Calculated properties

hcp Gd
functional: r²SCAN
cohesive energy: 4.02 eV per atom
lab value: cohesive energy = 4.12 eV per atom (heat of atomization)

Pb3Bi(PO4)3 in Cc, monoclinic
functional: vdW-DF3-opt2
volume: 14.8 Å³/atom

cubic NaClO3
functional: DFT-LDA
volume: 12.9 Å³/atom
lab value: volume = 14.05 Å³/atom (diffraction)

ErPO4 in I41/amd
functional: AM05
volume: 11.7 Å³/atom
lab value: volume = 11.73 Å³/atom (diffraction)